Hf2ZrCN2 (Imm2) | PET-OMAD-S (machine-learned potential) | softest optical mode frequency at q = 0 (negative if unstable) 134.8 cm⁻¹
boron antimonide (BSb), nanosheet | PBEsol | average in-plane Young's modulus Y_2D 89.58 N/m
sphalerite (zinc sulfide), (001)-plane biaxial strain: -2.4% | PBE | electron effective mass 0.17 m0; vs expt.: unstrained ZnS (cubic, F-43m): electron mass = 0.34 m_e
Ge3Si3N8 (C2) | r²SCAN (remark: doubtful) | harmonic average of the effective mass of holes over crystal directions 1.445 m0
Gd3Pt6NiC2 (P6_3/mmc) | PBE+U | largest local magnetic moment (spin contribution) 6.990 Bohr magnetons
2H-silicon carbide (P6_3mc), (0001)-plane biaxial strain: -0.75% | r²SCAN | harmonic average of the effective mass of holes over crystal directions 0.680 m0 | elastic strain energy 2.331 meV/atom | mean in-plane stress σ_∥ (positive = tensile) -4.890 GPa; vs expt.: unstrained SiC (α, P63mc): hole mass = 1 m_e (weighted average)
ordered TiPtSi0.5Ge0.5 (P-4m2) | PBEsol | stiffness matrix element C13 143.0 GPa | stiffness matrix element C33 234.2 GPa | stiffness matrix element C44 90.71 GPa | Voigt-Reuss-Hill Poisson ratio ν_VRH 0.325 | v_L (polycrystal) 5.262 km/s | v_t (polycrystal) 2.682 km/s
MnGeSeTe (R3m) | MACE-MPA-0 (machine-learned potential) (remark: not the ground state) | atomic volume 24.0 A^3/atom
ordered Zn2Sn0.5Si0.5O4 (I-4) | rev-vdW-DF2 (remark: doubtful: it includes the strain energy of another functional's geometry) | heat of formation -1.83 eV per atom
ordered PtGe0.5Si0.5 (Pm), P = 6 GPa | PBE | mean density of states in a window of roughly ±0.4 eV centred on E_F 0.247 states/eV per atom
maricite sodium manganese phosphate, (100)-plane biaxial strain: -0.5% | r²SCAN (remark: not the ground state) | unit-cell parameter a 10.55 Å | cell parameter along the b axis 6.299 Å | length of lattice vector c 4.953 Å | D_calc 3.488 g/cm3 | average nearest-neighbour interatomic distance 1.735 Å | smallest first-neighbour distance of phosphorus 1.529 Å; vs expt.: NaMnPO4 (Pnma): a = 10.528, b = 6.321, c = 4.985 Å (on the paper's own axes); unstrained NaMnPO4 (natrophilite, Pnma): density = 3.41 g/cm³ (single crystal)
BaIn4Ge3 (P4/mmm), at the lattice parameters of BaIn4Si3 | PBE | mean density of states in a window of roughly ±0.2 eV centred on E_F 0.557 states/eV per atom